Simulation summary

[vdW-DF3-opt2] Nb5In2(100) (space group C2/m, monoclinic), 9.9 Å film: density of electronic states g(E) within roughly 0.2 eV on either side of the Fermi level = 0.821 states/eV per atom
[PET-OMat-S (machine-learned potential)] Hf3TaMn2Au18 (space group I4mm, tetragonal): formation enthalpy = -0.10 eV per atom
[SCAN+rVV10] CsCNSe (space group Pnma): calculated E_gap = 4.17 eV
[PBEsol] Mg3Cd2HgS6 (space group Cm, monoclinic): calculated maximum gap around the Fermi energy = 1.488 eV, calculated highest occupied to lowest unoccupied eigenvalue gap = 1.488 eV
[HSE06] LN-type ZnTiO3, Re(Ti), 1 in 8 (remark: doubtful: differences from other cells or methods may come from unequal k-meshes, smearings or other settings): maximum atom-resolved spin moment = 1.715 μ_B
[HSE06] WMoTe4, Ta(W) in a sheet, 1 in 6: E_vac − E_F = 5.00 eV
[HSE06] monoclinic Lu2O3: calculated maximum gap around the Fermi energy = 5.718 eV, calculated highest occupied to lowest unoccupied eigenvalue gap = 5.718 eV [observed: Lu2O3 (Ia-3): band gap = 5.5 eV (optical edge)]
[PBEsol] FeCo2 (space group P-3m1): density of electronic states g(E) within roughly 0.2 eV on either side of the Fermi level = 1.150 states/eV per atom, spin polarisation near the Fermi level = -76.49 %, maximum atom-resolved spin moment = 2.660 μ_B